r2SCANh run on Cd3HgS4 [Pmm2, no. 25] finished: computed band gap E_g = 1.59 eV
DD-RSH-CAM run on K2Na2PoSe [P4/nmm, no. 129] finished: computed band gap E_g = 2.63 eV
BLYP run on ScZnIn2 [P4/mmm, no. 123] finished: computed band gap E_g = 0.00 eV
LDA run on BTe [Fmm2, no. 42] finished: computed band gap E_g = 1.26 eV
LDA (VWN) run on IrSn [R-3m, no. 166] finished: computed band gap E_g = 0.00 eV
PBE0 run on ZnMoO4 [I41/a, no. 88] finished: computed band gap E_g = 3.79 eV [experiment: ZnMoO4 (P2/c): band gap = 3.17 eV (powder, diffuse reflectance)]
TPSSh run on C10H8BrN3O2 [P21/m], +1% biaxial strain in the (001) plane finished: computed band gap E_g = 3.19 eV
HSEsol run on Ba2HfOS3 [Immm, no. 71] finished: computed band gap E_g = 2.52 eV
r2SCAN+D4 run on SbTeSe3 [P21/m, no. 11], P = 4.5 GPa finished: computed band gap E_g = 0.00 eV
HSE06 run on In2Sb4N3P3 [P3m1, no. 156] finished: computed band gap E_g = 0.00 eV
r2SCAN0 run on SnZnSeTe [Cc, no. 9] finished: computed band gap E_g = 1.35 eV
HSE06 run on WAs2 [Cmc21, no. 36], [001] axis strained uniaxially by -0.5% finished: computed band gap E_g = 0.00 eV